Calculated properties

## antifluorite potassium telluride
PBE results
volume: 46.6 Å³/atom
expt.: volume = 45.15 Å³/atom (diffraction)

## monoclinic AlLuLa2O6 in C2/m, No. 12, +1.6% uniaxial strain along [001], other dimensions held
LDA results
mean electron mass: 1.12 m_e

## monoclinic SnMg3O4 in C2/m, No. 12
PBE results
mean distance from the Sn site to its 6 nearest neighbours: 2.492 Å

## zinc chloride, freestanding sheet, -2% biaxial strain in its plane
revPBE+D3(BJ) results
electron affinity: 2.87 eV

## tetragonal FeCuBaYO5 in P4mm, No. 99, -2.4% biaxial strain in the (001) plane
PBEsol results
strain normal to the (001) plane: 3.348 %

## tetragonal potassium tetrafluoroargentate(II) in I4/mmm, No. 139
MS2 results
density of states within about 0.2 eV of the Fermi level: 0.346 states/eV per atom

## Pt2AuCuAl12 in P3m1, at 20 GPa
LDA results
density of states within about 0.4 eV of the Fermi level: 0.318 states/eV per atom

## tetragonal NbTi3N4 in I4/mmm, No. 139, +1% biaxial strain in the (110) plane
PBEsol results
density of states within about 0.2 eV of the Fermi level: 0.448 states/eV per atom